monoclinic Mo3 O12 W1 (Pm, no. 6), +2.4% biaxial strain parallel to (001), zero out-of-plane strain; r2SCAN+rVV10; energy relative to the unstrained cell 12.18 meV/atom; mean in-plane stress, positive in tension 6.025 GPa
PtNi2 (I4/mmm), -0.8% uniaxial strain along [110]; DFT-PBE; mean transverse strain 0.322 %
tetragonal Mo1 S5 Zr1 (I4mm, no. 107); DFT-PBEsol; volume 34.5 Å³/atom
orthorhombic Co6 Fe1 (Cmcm, no. 63); DFT-PBEsol; energy of formation 0.20 eV/atom
Ge2S3Te (P3m1); PBE+D3(BJ); density of states within about 0.2 eV of the Fermi level 0.364 states/eV per atom
wurtzite MgO (P63mc), on the lattice of ZnO; DFT-r2SCAN; hole mass (harmonic mean over directions) 1.145 m_e
kappa-aluminum oxide, +2% equibiaxial strain in (001); DFT-PBEsol; volume 9.3 Å³/atom; vs expt.: unstrained Al2O3 (Pna21): volume = 9.03 Å³/atom (diffraction)
monoclinic Bi2 Br1 Cd2 I1 S4 (Cm, no. 8), +1.2% equibiaxial strain in (001); DFT-PBEsol; hole mass (harmonic mean over directions) 1.087 m_e; energy relative to the unstrained cell 1.381 meV/atom; mean in-plane stress, positive in tension 0.798 GPa